Simulation summary

Within GGA-PBE, a two-dimensional crystal of BiTeI (-0.75% biaxial strain in its plane) (remark: without LO-TO splitting) is found to have a highest optical phonon frequency at Γ of 150 cm-1.

Within GGA-PBE, PbGaSnH in P3m1 (remark: without LO-TO splitting) is found to have a highest optical phonon frequency at Γ of 1243 cm-1.

rhombohedral Ga3InCd2O8 in R-3m, No. 166 was studied in GGA-PBEsol (remark: without LO-TO splitting), where its highest optical phonon frequency at Γ equals 656 cm-1.

TiO2-II in Pbcn, No. 60 (-0.8% uniaxial strain along [001]) was studied in Buckingham (force field) (remark: without LO-TO splitting), where its highest optical phonon frequency at Γ equals 846 cm-1. Measurements on unstrained TiO2 (rutile, P42/mnm) find a highest zone-centre phonon of 826 cm⁻¹ (Raman-active B2g mode).

Within RPBE, tetragonal GaSb in I-4m2, No. 119 (-1.5% uniaxial strain along [110]) (remark: without LO-TO splitting) is found to have a highest optical phonon frequency at Γ of 127 cm-1. In experiments on GaSb (F-43m), the highest zone-centre phonon is 226 cm⁻¹ (by Raman scattering, on a bulk sample).

Within MACE-MPA-0 (machine-learned potential), hexagonal MoHfN2 in P-6m2, No. 187 (at 9 GPa) (remark: without LO-TO splitting) is found to have a highest optical phonon frequency at Γ of 470 cm-1.

alpha-cristobalite SiO2 was studied in GGA-PBEsol (remark: without LO-TO splitting), where its highest optical phonon frequency at Γ equals 1184 cm-1. Measurements on it find a highest zone-centre phonon of 1196 cm⁻¹ (powder, infrared spectroscopy).

Within GGA-PBEsol, B2 AuCd in Pm-3m (+2.4% biaxial strain in the (001) plane) (remark: doubtful: the k-mesh, or the interpolation on it, may be too coarse; without LO-TO splitting) is found to have a highest optical phonon frequency at Γ of 125 cm-1.

Within GGA-PBE, trigonal AlBNP in P3m1, No. 156 (-1% biaxial strain in the (0001) plane) (remark: without LO-TO splitting) is found to have a highest optical phonon frequency at Γ of 835 cm-1.

Within rev-vdW-DF2, marcasite-type RuSb2 in Pnnm (-2% biaxial strain in the (001) plane) (remark: without LO-TO splitting) is found to have a highest optical phonon frequency at Γ of 253 cm-1.

tetragonal Al2GaInN4 in P-42m, No. 111 (+4.5% shear strain between [110] and [001]) was studied in r²SCAN+D3(BJ) (remark: without LO-TO splitting), where its highest optical phonon frequency at Γ equals 700 cm-1.

L21-AlNi2Ti was studied in GGA-PBE (remark: without LO-TO splitting), where its highest optical phonon frequency at Γ equals 313 cm-1.

orthorhombic TaSbO5 in Cmcm, No. 63 was studied in PET-OMat-S (machine-learned potential) (remark: without LO-TO splitting), where its highest optical phonon frequency at Γ equals 996 cm-1.

Within GGA-PBEsol, orthorhombic TiBaO3 in Amm2, No. 38 (+2% biaxial strain in the (100) plane, other dimensions held) (remark: without LO-TO splitting) is found to have a highest optical phonon frequency at Γ of 545 cm-1. In the lab, unstrained TiBaO3 (Amm2) shows a highest zone-centre phonon of 532 cm⁻¹ (Raman scattering).

Within rVV10, GaAlB2P4 in Pmm2 (remark: without LO-TO splitting) is found to have a highest optical phonon frequency at Γ of 862 cm-1.

Within PET-MAD-S 1.6 (machine-learned potential), Ga4B2N3Sb3 in Cm (remark: without LO-TO splitting) is found to have a highest optical phonon frequency at Γ of 1622 cm-1.

Li4TaRh3O8 in R-3m was studied in PET-OMat-S (machine-learned potential) (remark: without LO-TO splitting), where its highest optical phonon frequency at Γ equals 563 cm-1.

tetragonal ZrHfSn2O6 in P4/mmm, No. 123 was studied in GGA-PBE (remark: without LO-TO splitting), where its highest optical phonon frequency at Γ equals 744 cm-1.

Within PBE+D3(BJ), trigonal Te (+2.4% biaxial strain in the (0001) plane, other dimensions held) (remark: without LO-TO splitting) is found to have a highest optical phonon frequency at Γ of 127 cm-1. In experiments on unstrained Te (crystalline tellurium, P3121), the highest zone-centre phonon is 142 cm⁻¹ (Raman scattering).

Within PET-OMat-S (machine-learned potential), hexagonal Ir6ZrMgSi4 in P6/mmm, No. 191 (remark: without LO-TO splitting) is found to have a highest optical phonon frequency at Γ of 506 cm-1.

Within PET-OMAD-S (machine-learned potential), IrPb in Pm-3m (remark: without LO-TO splitting) is found to have a highest optical phonon frequency at Γ of 104 cm-1.

rhombohedral As2S3 in R-3m, No. 166 was studied in LDA (remark: without LO-TO splitting), where its highest optical phonon frequency at Γ equals 342 cm-1.

wurtzite SiC was studied in GFN1-xTB (tight binding) (remark: without LO-TO splitting), where its highest optical phonon frequency at Γ equals 712 cm-1. Experimentally, SiC (3-layer polytype, F-43m) has a highest zone-centre phonon of 795 cm⁻¹ (Raman).

Within GGA-PBEsol, cubic PdCs2F6 in Fm-3m, No. 225 (remark: without LO-TO splitting) is found to have a highest optical phonon frequency at Γ of 586 cm-1.

Within GGA-PBEsol, anti-CdCl2-type Cs2O (+1% biaxial strain in the (0001) plane) (remark: without LO-TO splitting) is found to have a highest optical phonon frequency at Γ of 281 cm-1.

orthorhombic Cu2GeP2Cl2 in Fmm2, No. 42 was studied in PET-OMat-S (machine-learned potential) (remark: without LO-TO splitting), where its highest optical phonon frequency at Γ equals 428 cm-1.

orthorhombic Ti2N2S in Cmc21, No. 36 was studied in SevenNet-l3i5+D3(BJ) (machine-learned potential) (remark: without LO-TO splitting), where its highest optical phonon frequency at Γ equals 730 cm-1.

Ga4C in P-43m was studied in LDA (remark: without LO-TO splitting), where its highest optical phonon frequency at Γ equals 480 cm-1.

Within MACE-MPA-0 (machine-learned potential), BaCaSn2O6 in P4/mmm (remark: without LO-TO splitting) is found to have a highest optical phonon frequency at Γ of 746 cm-1.

orthorhombic ordered Mg0.5Zn0.5O in Pmn21, No. 31 was studied in rigid-ion Morse (force field) (remark: without LO-TO splitting), where its highest optical phonon frequency at Γ equals 649 cm-1.

Within GGA-PBE, rhombohedral AlScGa2O6 in R3, No. 146 (remark: without LO-TO splitting) is found to have a highest optical phonon frequency at Γ of 652 cm-1.

rhombohedral ordered AlTe0.5Se0.5 in R3m, No. 160 was studied in PET-MAD-S 1.6+D3(BJ) (machine-learned potential) (remark: without LO-TO splitting), where its highest optical phonon frequency at Γ equals 439 cm-1.